compound, symmetry, case, experimental value, theory, result
Nb2O3, R-3, -, -, r2SCAN, volume 13.7 Å3/atom
Ge1 Na2 Se4 Zr1, "P2/c, #13", -, -, r²SCAN+rVV10, volumetric mass density 4.70 g/cm^3; E_hull (compound itself excluded from the hull) 13 meV per atom; cohesive energy per atom 4.09 eV/atom
ThZrO4, C2/c, compare: mixture, -, LDA, V_0 (LDA) 13.02 Å3/atom; energy of formation ΔE_f (DFT-LDA) -3.979 eV/atom
NaAlH₄ (sodium alanate), "P1̄, #2", -, -, PBE, rigidity modulus 2.9 GPa
Cr2S2Cl, Pnma, -, -, r²SCAN+rVV10, volume 18.4 Å3/atom
ZrV₂O₇ (zirconium vanadate), "P6₃/mmc, #194", -, -, r²SCAN+U, ΔH_f -2.79 eV/atom
B1 F7 Mn2, "C2, #5", -, -, r²SCAN+U, volumetric mass density 3.29 g/cm^3
CuCl9, R-3, -, -, PBE, ΔH_f -0.13 eV/atom
VPd3B, Pm-3m, -, -, PBE, maximum on-site magnetic moment 2.62 μB; magnetization 0.58 T; absolute DOS spin polarization at E_F 24 %; energy advantage of parallel spin alignment over the best alternative arrangement 53 meV per magnetic atom
KNi2Se3, R-3m, -, -, PBE, volumetric mass density 4.56 g/cm^3; E_hull (compound itself excluded from the hull) 5 meV per atom; cohesive energy per atom 3.58 eV/atom
GaTaO₄ (gallium tantalate), "C2/m, #12", -, "GaTaO4 (P2/c): band gap 4.61 eV (powder, diffuse reflectance)", HSE06, calculated band-gap energy 5.83 eV
Cl8 F3 Mn2 Na7, "Pmm2, #25", -, -, r²SCAN+U, calculated band-gap energy 3.23 eV
Li2SrTa2O7, I4/mmm, -, "Li2SrTa2O7 (Cmcm): optical gap 3.9 eV (roughly, at an unstated temperature, by diffuse reflectance, on a powder)", r2SCAN, calculated minimum direct band gap 3.14 eV
Br1 Ge1 N1, "Pca2₁, #29", -, -, HSE06, calculated minimum direct band gap 3.96 eV
F1 Li1 O2 V1, "Cc, #9", -, -, r²SCAN+U+rVV10, maximum on-site magnetic moment 0.77 μB; magnetization 0.24 T; energy advantage of parallel spin alignment over the best alternative arrangement 6 meV per magnetic atom
Al1 Ir2 Y6, "Immm, #71", -, -, r2SCAN, ΔH_f -0.62 eV/atom
K₂Sr(OH)₂Se·6H₂O, "P4mm, #99", -, -, r²SCAN+rVV10, volume 9.8 Å3/atom
Ni1 Y1 (110) surface, "Pm3̄m, #221", treated as non-magnetic, -, r2SCAN, E_vac − E_F 3.16 eV
Ag1 Mn2 O4, "Imma, #74", -, -, r²SCAN+U, magnetic moment per atom 1.00 μB per atom
MnO(OH) (manganese oxyhydroxide), "Pna2₁, #33", -, -, r²SCAN+U+rVV10, calculated band-gap energy 0.12 eV
Sr2MnPoO6, Fm-3m, -, -, r²SCAN+U, volume 13.4 Å3/atom
Ca2 O4 Ti1, "P2₁/c, #14", -, -, r²SCANh, calculated minimum direct band gap 5.77 eV; volumetric mass density 3.39 g/cm^3; E_hull (compound itself excluded from the hull) 56 meV per atom
Al1 Mn3 O8 Tl1, "Cm, #8", -, -, HSE06, calculated minimum direct band gap 1.90 eV
RbGdO2, R-3m, -, -, HSE06, calculated band-gap energy 4.95 eV
Cl3 H5 N1 P1, "P2₁, #4", -, -, r²SCAN+D4, volume 15.8 Å3/atom
BeB2, P63/mmc, -, "BeB2 (P6/mmm): shear modulus 154 GPa (ceramic, contains a small amount of Be2B, sample density 2.25 g/cm3)", PBE, rigidity modulus 184 GPa; Young modulus 433 GPa
Ba1 Cr1 La1 O4, "I4mm, #107", "double counting: following, kelvin: 600", -, "PBEsol+DMFT at 600 K, paramagnetic", paramagnetic bandgap E_g calculated with DMFT 2.5 eV; largest long-lived local moment of the paramagnet along a single axis from dynamical mean-field theory 2.9 μB; max. local √⟨m_z²⟩ (DMFT) 3.04 μB
F3 Li1 V1, "I4₁22, #98", -, -, r2SCAN, maximum on-site magnetic moment 2.17 μB; magnetization 0.00 T; energy advantage of parallel spin alignment over the best alternative arrangement -43 meV per magnetic atom
Be15 Li2 Rh2, "R3̄m, #166", -, -, PBE, ΔH_f -0.07 eV/atom
Gd1 Ge1 Ta1, "P4/nmm, #129", -, -, r2SCAN, magnetic moment per atom 2.57 μB per atom
BaLaNbVO6, Pc, -, -, r2SCAN, volumetric mass density 6.54 g/cm^3; cohesive energy per atom 6.59 eV/atom
Mn2 O6 Re1, "P3̄1m, #162", -, -, r2SCAN, volume 9.9 Å3/atom